When MgHfGa₂ (space group P4/mmm) is calculated with r²SCAN, the density of states N(E) averaged over approximately EF ± 0.2 eV is 0.310 states/eV per atom, the Fermi velocity averaged over the Fermi surface is 7.655 10⁵ m/s, the orientationally averaged unscreened plasma frequency is 5.804 eV, the basal-plane Drude plasma energy ħω_p is 5.621 eV, the ωp ∥ c is 6.154 eV and the ⟨ρλ⟩ (orientational average) is 13.65 10⁻¹⁶ Ω m².

In experiments on unstrained CdS (F-43m), the volume is 24.81 Å³/atom (diffraction). When cubic CdS (space group F4̄3m) ([001] axis strained uniaxially by -1%) is calculated with LDA, the atomic volume is 24 Å³ per atom.

We ran PBEsol on MgBi2O6 (space group P42/mnm) (-0.5% biaxial strain in the (001) plane) (remark: doubtful) and found that its lowest optical phonon frequency at Γ (imaginary shown as negative) is 65.10 1/cm.

We ran PET-OMat-S+D3(BJ) (machine-learned potential) on CaGaAlTe₄ (space group P4/nbm) and found that its formation energy from the elements is -0.7 eV atom⁻¹.

We ran AM05 on Ag₃PSe₄ (space group P4̄3m) (remark: without LO-TO splitting) and found that its top zone-centre optical mode is 348 1/cm.

When GaAl₃P₂As₂ (space group Pmm2) is calculated with LDA, the atomic volume is 21 Å³ per atom.

We ran r²SCAN on CaAg₅ (space group F4̄3m) and found that its density of states N(E) averaged over approximately EF ± 0.4 eV is 0.389 states/eV per atom and its highest Γ-point phonon frequency of the simulation cell is 237.7 1/cm.

We ran HSE06 on Y₃PdHg₂ (space group P3̄m1) and found that its elastic stiffness constant C33 is 135.2 GPa, its elastic stiffness constant C44 is 32.75 GPa, its Poisson's ratio (Voigt–Reuss–Hill average) is 0.307, its longitudinal sound speed in the polycrystalline material is 3.709 km/s, its vt (polycrystal) is 1.958 km/s and its θD^el is 225.2 K.

When Ga₅Al₃TeSe₇ (space group P3m1) (-2.25% (0001) biaxial strain, out-of-plane dimension fixed) is calculated with HSE06+D3(BJ), the lowest optical phonon frequency at Γ (imaginary shown as negative) is 16.33 1/cm.

When BeCd₂O₃ (space group Imm2) (ε_biax = -1.6% in the (001) plane) is calculated with MACE-MPA-0+D3(BJ) (machine-learned potential), the strain energy is 2.385 meV atom⁻¹ and the average in-plane stress (σxx + σyy)/2 (tensile > 0) is -1.959 GPa.

When HfSn₂S₅Se (space group P3m1) is calculated with rVV10, the lowest optical phonon frequency at Γ (imaginary shown as negative) is 18.63 1/cm.

When γ'-MoC (space group P63/mmc) (at 8 GPa) is calculated with HISS, the lowest optical phonon frequency at Γ (imaginary shown as negative) is 165.4 1/cm.

In the lab, Nb2O5 (phase not stated) shows a formation enthalpy of -463.2 kcal/mol (298 K). We ran PBEsol on R-Nb₂O₅ and found that its formation energy from the elements is -2.7 eV atom⁻¹.

We ran HSE06 on B19 TiAu martensite (ε_biax = -2% in the (100) plane) and found that its calculated band-gap energy is 0.0 eV.

When Al₂B₃N₄Sb (space group Imm2) is calculated with PET-OMAD-S (machine-learned potential) (remark: without LO-TO splitting), the top zone-centre optical mode is 976 1/cm.

We ran PBEsol on CsNbO₃ (space group R3m) and found that its formation energy from the elements is -2.5 eV atom⁻¹.

In the lab, C (R-3m) at ambient pressure shows a volume of 8.74 Å³/atom (diffraction). When rhombohedral graphite (C) (space group R-3m) (at 1.5 GPa) is calculated with optB88-vdW, the atomic volume is 8 Å³ per atom.

When Be₂ZnHgS₄ (space group P4̄2m) is calculated with HLE16, the hole eff. mass (directional harmonic avg.) is 0.566 m_e.

When rhombohedral GeTe ([112̄0] axis strained uniaxially by +3%) is calculated with r²SCAN, the strain energy is 5.042 meV atom⁻¹ and the uniaxial stress (+ tensile, − compressive) is 2.013 GPa.

When Ba₂CuAgCd₂S₅ (space group Cm) (+2.25% (001) biaxial strain, out-of-plane dimension fixed) is calculated with evGW0@PBEsol, the calculated minimum vertical band gap is 1.601 eV.

We ran PET-OMAD-S (machine-learned potential) on In₄SbP₃ (space group Pm3̄m) and found that its formation energy from the elements is 0.1 eV atom⁻¹.

When CsKNaLuF₆ (space group I4̄) is calculated with SG4, the formation energy from the elements is -3.2 eV atom⁻¹.

When Y₂SiS (space group R3̄m) is calculated with PET-OMAD-S (machine-learned potential), the formation energy from the elements is -1.5 eV atom⁻¹.

We ran PBEsol on SrRhSi (space group P4/nmm) and found that its density of states N(E) averaged over approximately EF ± 0.2 eV is 0.510 states/eV per atom, its polycrystalline shear modulus in the Voigt-Reuss-Hill approximation is 32.66 GPa, its polycrystalline Young's modulus (Hill) is 76.78 GPa, its elastic stiffness constant C11 is 138.1 GPa, its elastic stiffness constant C12 is 51.67 GPa and its elastic stiffness constant C13 is 19.50 GPa.

When Ag₂RuBr₆ (space group R3̄) is calculated with PBE0, the maximum local spin moment is 1.301 Bohr magnetons.

We ran HSE06+BSE on Be₄SeS₃ (space group I4mm) and found that its n(589 nm) with excitonic effects is 2.392.

When AuAlS₂ (space group R3̄m) is calculated with rev-vdW-DF2, the lowest optical phonon frequency at Γ (imaginary shown as negative) is 86.11 1/cm, the average lattice thermal conductivity at 300 K is 16.04 W m⁻¹ K⁻¹, the in-plane (⊥ c) lattice thermal conductivity at 300 K is 13.27 W m⁻¹ K⁻¹, the c-axis κ_lat at 300 K is 21.60 W m⁻¹ K⁻¹ and the directionally averaged lattice thermal conductivity at 300 K without isotope scattering is 16.10 W m⁻¹ K⁻¹.

When La₂Co₂RhNi (space group C2/m) is calculated with PBEsol, the total magnetic moment per atom is 0.2 μ_B/atom.

We ran PBEsol on Ca₃In₂Al (space group Cmmm) and found that its longitudinal sound speed in the polycrystalline material is 4.180 km/s, its vt (polycrystal) is 2.375 km/s and its θD^el is 263.8 K.

We ran rev-vdW-DF2 on TiGeO₄ (space group I4̄m2) (remark: doubtful) and found that its me* is 1.02 m_e.

We ran PET-OMAD-S (machine-learned potential) on Mg₆SnO₈ (space group Fm3̄m) and found that its polycrystalline shear modulus in the Voigt-Reuss-Hill approximation is 91.03 GPa, its polycrystalline Young's modulus (Hill) is 221.3 GPa, its elastic stiffness constant C11 is 220.7 GPa, its elastic stiffness constant C12 is 84.25 GPa, its elastic stiffness constant C44 is 110.4 GPa and its Poisson's ratio (Voigt–Reuss–Hill average) is 0.216.

We ran PET-MAD-S 1.6 (machine-learned potential) on Na₂ZnSnCl₆ (space group R3) and found that its polycrystalline shear modulus in the Voigt-Reuss-Hill approximation is 6.17 GPa, its polycrystalline Young's modulus (Hill) is 17.23 GPa, its elastic stiffness constant C11 is 40.99 GPa, its elastic stiffness constant C12 is 22.05 GPa, its elastic stiffness constant C13 is 21.60 GPa and its elastic stiffness constant C33 is 36.67 GPa.